Simulation summary

At the AM05 level, β-quartz silica (+1.5% uniaxial strain parallel to [1$\bar{1}$00]) shows a V/N of 14 Å³ per atom. Experimentally, unstrained SiO2 (P6222) has a volume of 13.23 Å³/atom (diffraction).

At the rev-vdW-DF2 level, Pb2SSe (space group P4/mmm) shows a V/N of 28 Å³ per atom.

At the r²SCAN level, BN (space group F-43m) (-2.4% uniaxial strain along [110]) shows a V/N of 6 Å³ per atom. Experimentally, unstrained BN (F-43m) has a volume of 5.91 Å³/atom (diffraction).

At the MACE-MPA-0 (machine-learned potential) level, Ga4AlN5 (space group C2/m) shows a V/N of 9 Å³ per atom.

According to CHGNet 0.3.0 (machine-learned potential), SnGe2Se2Te (space group P3m1) (+0.75% uniaxial strain along [11-20]) (remark: doubtful: it relaxed to a cell whose proportions differ from the given one's by over 8%) has a V/N of 27 Å³ per atom.

According to GGA-PBE, B2 cesium chloride (ε$_{biax}$ = -1.5% in the (111) plane) has a V/N of 37 Å³ per atom. In experiments on unstrained CsCl (Pm-3m), the volume is 34.84 Å³/atom (diffraction).

At the GGA-PBEsol level, Sn2Si3C4Ge (space group R3m) shows a V/N of 14 Å³ per atom.

According to SCAN, Co$_4$GeSi$_3$ (space group R3, rhombohedral) has a V/N of 11 Å³ per atom.

At the BLYP level, PtRuNa$_4$Sb$_4$ (space group C2/m, monoclinic) (+0.75% uniaxial strain parallel to [010]) shows a V/N of 28 Å³ per atom.

At the GGA-PBEsol level, GeSi4C5 (space group P3m1) shows a V/N of 11 Å³ per atom.

According to GGA-PBEsol, Sn3SiO8 (space group R-3) (-1% biaxial strain in the (0001) plane) has a V/N of 10 Å³ per atom.

At the PET-OMAD-S (machine-learned potential) level, PtRuNi2Si4 (space group Pm) (+0.8% biaxial strain in the (001) plane) shows a V/N of 13 Å³ per atom.

At the GGA-PBEsol level, rhombohedral Sb (space group R-3m) (at 1 GPa) shows a V/N of 29 Å³ per atom. In the lab, Sb (R-3m) at ambient pressure shows a volume of 30.20 Å³/atom (diffraction).

At the TPSS level, In$_3$ScO$_6$ (space group Cm, monoclinic) shows a V/N of 13 Å³ per atom.

According to MACE-MPA-0 (machine-learned potential), Ni$_5$PtFeMn (space group P4/mmm, tetragonal) (ε$_{biax}$ = -1% in the (100) plane) has a V/N of 12 Å³ per atom.

According to MACE-MPA-0 (machine-learned potential), PdCs$_2$I$_6$ (space group I4/mmm, tetragonal) (ε$_{biax}$ = +1% in the (001) plane) has a V/N of 46 Å³ per atom.

At the PBE+D3 level, Rb6BiAs (space group P4/mmm) (at 4.5 GPa) shows a V/N of 33 Å³ per atom.

At the GGA-PBEsol level, CoIrMn$_2$ (space group C2/m, monoclinic) (under 2.5 GPa) (remark: not the ground state) shows a V/N of 11 Å³ per atom.

At the PBE+D3(BJ) level, Sn$_3$TiS$_7$Se (space group P3m1, trigonal) (-1.6% uniaxial strain parallel to [1$\bar{1}$00]) shows a V/N of 22 Å³ per atom.

At the DFT-LDA level, In$_2$ClI (space group Amm2, orthorhombic) (-0.75% uniaxial strain parallel to [010]) shows a V/N of 30 Å³ per atom.

According to PET-MAD-S 1.6+D3(BJ) (machine-learned potential), Ga$_3$In$_3$As$_4$Sb$_2$ (space group Cm, monoclinic) has a V/N of 27 Å³ per atom.

At the rev-vdW-DF2 level, SnHfSe$_2$Te$_2$ (space group Pm, monoclinic) (ε$_{biax}$ = +2.4% in the (100) plane) shows a V/N of 30 Å³ per atom.

According to MACE-MPA-0 (machine-learned potential), Ni$_2$CoSi$_6$ (space group Immm, orthorhombic) (under 5 GPa) has a V/N of 13 Å³ per atom.

According to PET-OMat-S (machine-learned potential), ZrHfSr$_2$N$_4$ (space group C2/m, monoclinic) (+1.5% uniaxial strain parallel to [100]) has a V/N of 15 Å³ per atom.